{"formula": "melilite-type Y2Be2GeO7", "xc": "HSE06", "calculated band gap [eV]": 6.44}
{"formula": "Bi2MgO6", "sg": "P42/mnm", "experiment": "band gap 1.66 eV (trirutile, powder, UV-Vis diffuse reflectance)", "xc": "HSE06", "calculated band gap [eV]": 1.04}
{"formula": "Al4CO4", "sg": "No. 36", "xc": "DD-r2SCANH", "calculated band gap [eV]": 6.61}
{"formula": "Mn2VO5", "sg": "C2/c", "xc": "HSE06", "calculated band gap [eV]": 1.55}
{"formula": "LaRu2Al10", "sg": "No. 63", "xc": "r2SCAN", "calculated band gap [eV]": 0.00}
{"formula": "thortveitite-type Ca2As2O7", "sg": "No. 12", "xc": "HSE06", "calculated band gap [eV]": 5.76}
{"formula": "CrTaO4", "sg": "No. 109", "experiment": "CrTaO4 (alloy, P42/mnm): band gap 2.82 eV (UV-vis diffuse reflectance)", "xc": "HSE06", "calculated band gap [eV]": 3.74}
{"formula": "GaAlSb2", "sg": "No. 160", "xc": "HSE06+D3", "calculated band gap [eV]": 1.21}